Calculated properties

Al3PAs2 (P3m1), -2.4% biaxial strain in the (0001) plane
functional: revPBE
calculated minimum direct band gap: 2.346 eV

aluminate sodalite Cd₄Al₆O₁₂S, uniaxial strain ∥ [111]: -3%, transverse dimensions constant
functional: HSE06@PBE
calculated minimum direct band gap: 4.380 eV

InS (R3m, No. 160)
functional: PBE+D3(BJ)
calculated minimum direct band gap: 0.753 eV
expt.: InS (β, orthorhombic): smallest direct gap 2.58 eV

Li8S3O (Pm-3m), +2.25% biaxial strain in the (001) plane
functional: DFT-PBEsol
calculated minimum direct band gap: 2.802 eV

In₃PAsSb (Imm2, No. 44)
functional: PBEsol0
calculated minimum direct band gap: 0.998 eV

TlGaTi2S6 (Pmm2), +0.8% biaxial strain in the (001) plane
functional: SCAN
calculated minimum direct band gap: 0.616 eV

w-BN, uniaxial strain ε = +1.5% along [0001]
functional: DFT (LDA)
calculated minimum direct band gap: 8.053 eV
expt.: BN (hexagonal (layered), P63/mmc): smallest direct gap 6.42 eV (film, 300 K, photocurrent excitation spectroscopy)

B₂PN, 2D sheet
functional: DFT-HSE06
calculated minimum direct band gap: 2.875 eV

zinc-blende ZnSe (F-43m)
functional: DFT-PBEsol
calculated minimum direct band gap: 1.254 eV
expt.: band gap 2.67 eV (cubic, 300 K)

ZrSSe, 2D sheet, both in-plane lattice constants changed by -1.6%
functional: HSE06@PBE
calculated minimum direct band gap: 2.251 eV

MnZrO₃ (R3̄, No. 148)
functional: DFT-PBE
calculated minimum direct band gap: 2.199 eV

InGaO₃ (R3c, No. 161), +0.8% equibiaxial strain in (112̄0)
functional: HSE06@PBE
calculated minimum direct band gap: 3.263 eV
expt.: unstrained InGaO3 (β-Ga2O3 type, C2/m): band gap 3.3 eV (approximate)